When C6H11NSe5 (P1) is calculated with r2SCAN+D3(BJ) (remark: doubtful), the hole effective mass (harmonic mean over directions) is 3.461 m_0.
When Mg4ZnSeTe4 (Cm, #8) (+2.25% equibiaxial strain in (001)) is calculated with DFT-r2SCAN, the hole effective mass (harmonic mean over directions) is 0.495 m_0, the strain energy is 5.410 meV/atom and the average in-plane stress (σ_xx + σ_yy)/2 (tensile > 0) is 1.222 GPa.
When Ge6TiTe8 (R-3, #148) is calculated with r2SCAN+rVV10, the hole effective mass (harmonic mean over directions) is 0.416 m_0.
We ran DFT-PBEsol on CsGaCdCl6 (P312, #149) (remark: doubtful) and found that its hole effective mass (harmonic mean over directions) is 3.249 m_0.
We ran MGGAC on Ag2HgGeS2Se2 (Fmm2, #42) (remark: doubtful) and found that its hole effective mass (harmonic mean over directions) is 0.855 m_0.
We ran SCAN on AlGaN2 (P3m1, #156) (uniaxially strained by -2.4% along [0001]) and found that its hole effective mass (harmonic mean over directions) is 0.842 m_0, its strain energy is 7.349 meV/atom and its stress along the uniaxial loading direction (positive for tension) is -8.359 GPa.
We ran AM05 on HfTa2WO10 (P4, #75) (at 10 gigapascals) (remark: doubtful) and found that its hole effective mass (harmonic mean over directions) is 0.579 m_0.
When hexagonal WO3 (P6/mmm) (-1% biaxial strain in the (11-20) plane) is calculated with DFT-r2SCAN (remark: doubtful), the hole effective mass (harmonic mean over directions) is 1.818 m_0.
When In3Al3As4P2 (Cm, #8) is calculated with r2SCAN-L, the hole effective mass (harmonic mean over directions) is 0.248 m_0.
When Zn3P2O8 (P-1, #2) (uniaxially strained by -1.5% along [010]) is calculated with r2SCAN+D4, the hole effective mass (harmonic mean over directions) is 1.690 m_0, the strain energy is 0.588 meV/atom and the stress along the uniaxial loading direction (positive for tension) is -1.157 GPa.
When 2H-tungsten diselenide (strained +3.38% in shear between [1-100] and [11-20]) is calculated with rev-vdW-DF2, the hole effective mass (harmonic mean over directions) is 0.894 m_0, the median of the energy distribution of optical transitions is 3.988 eV, the strain energy is 5.639 meV/atom and the tangential stress is 2.588 GPa. In the lab, WSe2 (monolayer, P63/mmc) shows a hole mass of 0.45 m_e (monolayer, temperature dependence of Shubnikov-de Haas oscillation amplitude).
When MoWTe4 (P-6m2) is calculated with DFT (LDA), the hole effective mass (harmonic mean over directions) is 1.264 m_0.
When La2AgAuO4 (P-1) (-1% uniaxial strain along [010]) is calculated with PBEsol+D3(BJ) (remark: doubtful), the hole effective mass (harmonic mean over directions) is 0.870 m_0.
We ran DFT-PBEsol on strontium peroxide (Pnma, #62) (at 10 gigapascals) (remark: doubtful) and found that its hole effective mass (harmonic mean over directions) is 1.799 m_0.
We ran HSE06+D3 on C6H6N2O4S (Cc, #9) (strained +1.5% in shear between [001] and [010]) (remark: doubtful) and found that its hole effective mass (harmonic mean over directions) is 2.837 m_0.
When tellurium dioxide (Ima2, #46) is calculated with LAK (remark: doubtful), the hole effective mass (harmonic mean over directions) is 1.931 m_0.
We ran HSE06+D3(BJ) on C12H14Cl2N2O8 (P-1) (remark: doubtful) and found that its hole effective mass (harmonic mean over directions) is 6.004 m_0.
We ran DFT-HSE06 on Sn3Si3N8 (C2, #5) (uniaxially strained by +1.5% along [001]) (remark: doubtful) and found that its hole effective mass (harmonic mean over directions) is 1.500 m_0.
We ran DFT-PBEsol on CsRb3P2Br10 (Pmm2, #25) (at 1.5 gigapascals) and found that its hole effective mass (harmonic mean over directions) is 1.373 m_0.
We ran r2SCAN+rVV10 on GaBN2 (P-6m2, #187) (remark: doubtful) and found that its hole effective mass (harmonic mean over directions) is 0.506 m_0.
When alpha-nitrogen dioxide is calculated with rev-vdW-DF2, the hole effective mass (harmonic mean over directions) is 2.087 m_0, the shear modulus (VRH average) is 7.55 GPa, the polycrystalline Young's modulus (Hill) is 18.46 GPa, the elastic tensor component C11 is 25.80 GPa and the elastic tensor component C12 is 3.76 GPa.
We ran DFT (LDA) on In3Al2B3P8 (P222, #16) (+1% equibiaxial strain in (010)) and found that its hole effective mass (harmonic mean over directions) is 0.247 m_0.
We ran r2SCAN-L on thortveitite-type indium germanate (strained +1.5% in shear between [001] and [010]) and found that its hole effective mass (harmonic mean over directions) is 1.312 m_0, its strain energy is 0.548 meV/atom and its tangential stress is 0.925 GPa.
We ran HISS on C12H16NiO2Se8 (P-1, #2) (remark: doubtful) and found that its hole effective mass (harmonic mean over directions) is 1.625 m_0.
We ran DFT-r2SCAN on anorpiment (arsenic trisulfide) and found that its hole effective mass (harmonic mean over directions) is 1.330 m_0 and its median of the energy distribution of optical transitions is 5.373 eV.
When gold(III) chloride (P21/c, #14) (-1% equibiaxial strain in (001)) is calculated with DFT (LDA) (remark: doubtful), the hole effective mass (harmonic mean over directions) is 3.179 m_0.
We ran rMS-RPBEl on Pb2H2Cl4 (P21/c) and found that its hole effective mass (harmonic mean over directions) is 1.325 m_0.
We ran GLLB-SC on Pb2CdS2Se (Imm2, #44) (strained +2.25% in shear between [001] and [100]) and found that its hole effective mass (harmonic mean over directions) is 0.292 m_0.
We ran rev-vdW-DF2 on Lu2S2Te (Immm) and found that its hole effective mass (harmonic mean over directions) is 0.300 m_0.
When In4Ga2AlP7 (R3m, #160) is calculated with WC, the hole effective mass (harmonic mean over directions) is 0.178 m_0.
When Pb2Cd2SnSe5 (P-1, #2) (at 2 gigapascals) is calculated with SG4, the hole effective mass (harmonic mean over directions) is 0.336 m_0.
When C12H8AgN5O3 (C2) (at 6 GPa) is calculated with r2SCAN+D3(BJ) (remark: doubtful), the hole effective mass (harmonic mean over directions) is 3.820 m_0.